Computed values

Hf1 S2 Se2 V1 (C2/m, #12)
functional: HSE06 hybrid DFT
remark: doubtful: it includes the strain energy of another functional's geometry
formation energy: -1.2 eV per atom

Cd1 K1 O2 Rb1 (I4mm, #107)
functional: DFT-LDA
lowest optical phonon at the zone centre (negative if imaginary): 65.85 cm⁻¹

MoN2 (molybdenum dinitride) (P-6m2, #187), pressurized to 2.5 GPa
functional: PET-MAD-S 1.6 (machine-learned potential)
volume: 9 Å³ per atom

Ba2 F1 N2 (C2/c, #15), (001) biaxial strain, ε = +1%
functional: r2SCAN meta-GGA
density of states within about 0.2 eV of the Fermi level: 0.374 states/eV per atom
energy relative to the unstrained cell: 0.814 meV/atom
mean in-plane stress, positive in tension: 0.592 GPa

Co1 Ge1 Mn2 (F-43m, #216), (001) biaxial strain, ε = -3%
functional: r2SCAN meta-GGA
remark: doubtful: the run may have ended in a false, metastable or unconverged electronic or spin state
magnetic moment: 2.2 μB per atom
experiment: unstrained Co1 Ge1 Mn2 (F-43m): saturation moment per atom 0.7475 μB (polycrystal, 5 K, SQUID)

LuSc2S4 (C2/m)
functional: vdW-DF2
volume: 23 Å³ per atom

Ni8 Sn1 (I4/mmm, #139)
functional: HSE06 hybrid DFT
remark: doubtful: it relaxed to a cell whose proportions differ from the given one's by over 8%
volume: 12 Å³ per atom

As1 Ga4 N2 Sb1 (P3m1, #156)
functional: DFT (PBEsol)
density of states within about 0.2 eV of the Fermi level: 0.229 states/eV per atom

Cd3Zn2Se2Te3 (R3m), +1.5% biaxial strain in the (0001) plane
functional: DFT (PBEsol)
energy relative to the unstrained cell: 3.508 meV/atom
mean in-plane stress, positive in tension: 1.266 GPa

B1 C3 Hf3 (P4/mmm, #123)
functional: DFT (PBEsol)
phonon-limited resistivity at 300 K: 27 μΩ cm

Cu1 In4 Ni1 (P4/mmm, #123)
functional: DFT-LDA
remark: doubtful: it includes the strain energy of another functional's geometry
formation energy: -0.1 eV per atom

δ-titanium(III) nitride, (111) biaxial strain, ε = -1%
functional: HSE06 hybrid DFT
remark: without LO-TO splitting
highest zone-center phonon: 566 cm⁻¹

In2CuGa3O6 (C2/m)
functional: MACE-MPA-0 (machine-learned potential)
volume: 13 Å³ per atom

Al8 Si1 (I4/mmm, #139)
functional: r2SCAN meta-GGA
lattice constant a: 8.519 Å
lattice constant c: 3.873 Å
density: 2.882 g/cm³
mean distance to the nearest neighbour: 2.785 Å

La4NiPt3Si4 (C2)
functional: r2SCAN meta-GGA
volume: 22 Å³ per atom

Hg4 S2 Te3 Zn1 (R3m, #160)
functional: Stillinger-Weber (force field)
volume: 29 Å³ per atom